Compound; Symmetry; Theory; Cell volume per atom [Å^3/atom]; measured
trigonal Ni7IrPt4; P-3m1; r²SCAN; 12.8; -
tetragonal Ta4CoRh; P4/mcc; r²SCAN; 16.1; -
orthorhombic Rh3Ga; Imm2; r²SCAN; 13.8; -
tetragonal La2Pd4SnSi3; P-4m2; r²SCAN; 19.4; -
monoclinic La2YScP4; P2/m; r²SCAN; 24.3; -
monoclinic HgBF4; C2/m; r2SCAN+rVV10; 13.7; -
ScZrAsP; P4/mmm; r²SCAN; 19.4; -
orthorhombic Th2FeB10; Pbam; r²SCAN; 10.2; volume 10.19 Å³/atom (diffraction)
cubic Cs2KFeCl6; Fm-3m; r2SCAN+U+rVV10; 30.1; -
monoclinic La4RuZn; C2/c; r²SCAN; 31.9; -
rhombohedral NaTlCl3; R3; r2SCAN+rVV10; 27.3; -
monoclinic Ca5Ni4; C2/m; r²SCAN; 22.9; -
YNi4Cd; F-43m; r²SCAN; 14.1; -
tetragonal LaPt2As2; P4/nmm; r²SCAN; 19.8; -
tetragonal RhGeRuO6; P42nm; r²SCAN; 10.1; -
NaB15; I212121; r²SCAN; 7.6; NaB15 (Imma): volume 7.92 Å³/atom (diffraction)
TlGaI4; P21/c; r2SCAN+rVV10; 40.8; -
tetragonal Mn2Rh5InB2; P4/mbm; r²SCAN; 13.3; -
trigonal Ba3CrPu2O9; P-3m1; r²SCAN; 15.1; -
AgPbF6; P-1; r²SCAN; 15.3; -
trigonal Li2Mg6Au; P-3m1; r²SCAN; 19.6; -
cubic TiRuRhZn; F-43m; r²SCAN; 13.8; -
tetragonal Zr2Ru5ZnSi2; P4/mbm; r²SCAN; 15.0; -
monoclinic Rb3Y2PaTe6; C2/m; r2SCAN+rVV10; 37.2; -
monoclinic Na2CoGa2O6; C2/m; r2SCAN+U; 10.8; -
Ca4HgSn2; R-3m; r²SCAN; 31.3; -
cubic Ra6PuO8; Fm-3m; r2SCAN+U; 23.5; -
triclinic C17H10F4N2; P-1; r2SCAN+rVV10; 9.4; -
orthorhombic Ti3Cu4Si4; Immm; r²SCAN; 13.5; -
tetragonal RhPd2Pt9; P4/mmm; r²SCAN; 15.1; -
AmMoO6; P21/c; r²SCAN; 17.4; -
Nb6MoFe; I4/mmm; r²SCAN; 16.9; -